| Formula | Space group | Case | Functional | Remark | Result | measured |
|---|---|---|---|---|---|---|
| HfZrTiSe6 | P3m1 | Nb substituting for Hf, 1 in 4 | optB88-vdW | - | density of states within about 0.4 eV of the Fermi level 0.267 states/eV per atom | - |
| zinc-blende SnC(110) surface | - | H-terminated 10.8 Å slab | DFT (LDA) | - | ionization energy 4.62 eV | - |
| Co3NiSi8 | No. 221 | neutral Ni on the Si site, 24 atoms per supercell | DFT-r2SCAN | - | density of states within about 0.4 eV of the Fermi level 0.371 states/eV per atom | - |
| WSSe | No. 164 | isolated sheet, 3-layer stack | HSE06@PBE | doubtful | electron affinity 4.00 eV | - |
| WS3 | No. 221 | W-site Nb, substitution level 1/8 | DFT-r2SCAN | - | lattice constant a 4.674 Å; mean distance from the doped site to its 6 nearest neighbours 2.375 Å; change in volume per atom 1.045 % | - |
| NbMoTe4 | No. 187 | neutral Nb monovacancy, 24 atoms per supercell, pure elements as reference | rev-vdW-DF2 | - | formation energy 2.27 eV | - |
| InBi | P4/nmm | - | DFT (LDA) | - | volume 29.0 Å³ per atom | volume 29.88 Å³/atom (diffraction) |
| Ga2AlAs2Sb(010) surface | No. 44 | 10.3-Å-thick slab | LAK | - | electron affinity 4.01 eV | - |